Calculated properties

r2SCAN run on CrEuO3, (001)-oriented film, ≈8 Å thick, O → S substitution at the outermost O sites finished: largest atomic spin magnetic moment = 6.329 μB
r2SCAN run on monoclinic Cu2SiS3 finished: theoretical lowest direct bandgap = 1.612 eV; vs expt.: band gap = 2.56 eV (powder)